Computed values

Calculations on Ni3Cu2Zn3 (Immm) (-3% biaxial strain in the (001) plane) with SOGGA yield a computed band gap Eg of 0.00 eV.
With PBEsol+D3(BJ), we obtain for Mg2Sn2SiO8 (C2/m) a computed band gap Eg of 2.08 eV.
With HSE06, we obtain for the Cr-Au compound CrAu3 (Pm-3m) ((001)-plane biaxial strain: -2%) a computed band gap Eg of 0.00 eV.
With r²SCAN+D3(BJ), we obtain for C3H4I2O2 (P21/c) (at 0.5 GPa) a computed band gap Eg of 2.94 eV.
Calculations on CdTaNO2 (P4mm) with SCAN yield a computed band gap Eg of 0.93 eV.
Calculations on the cobalt silver sulfide Co2AgS4 (Fd-3m) (at 2.5 GPa) with vdW-DF-cx yield a computed band gap Eg of 0.00 eV.
With r²SCANh, we obtain for C10H8N2 (P21/c) a computed band gap Eg of 4.12 eV.
Calculations on C6NH6Br3 (P21/m) with rev-vdW-DF2 yield a computed band gap Eg of 3.40 eV.
Calculations on PdSe2Br6 (P-1) with LDA yield a computed band gap Eg of 1.14 eV.
Calculations on rhombohedral CoLa2MnO6 with r2SCAN (remark: doubtful: the run may have ended in a false, metastable or unconverged electronic or spin state) yield a computed band gap Eg of 0.00 eV.
With r2SCAN, we obtain for TiSnS2Se2 (C2/m) ((100)-plane biaxial strain: -0.8%) a computed band gap Eg of 0.00 eV.
With AM05, we obtain for TaC (tantalum monocarbide) (P-62m) (fixed TaN cell) a computed band gap Eg of 0.00 eV.
In experiments on MnO2 (P42/mnm), the band gap is 0.26 eV (powder). Calculations on pyrolusite (manganese dioxide) with HSE06 yield a computed band gap Eg of 1.77 eV.
With HSE06, we obtain for MgCu5S5Se (P3m1) a computed band gap Eg of 0.00 eV.
With HSE06, we obtain for the rubidium silver thallium fluoride Rb2AgTlF6 (Fm-3m) a computed band gap Eg of 1.94 eV.
With LDA, we obtain for the mercury lead tin sulfide Hg2Pb3SnS6 (P3m1) (remark: doubtful: the gap is so narrow that the bands may be crossed or inverted) a computed band gap Eg of 0.07 eV.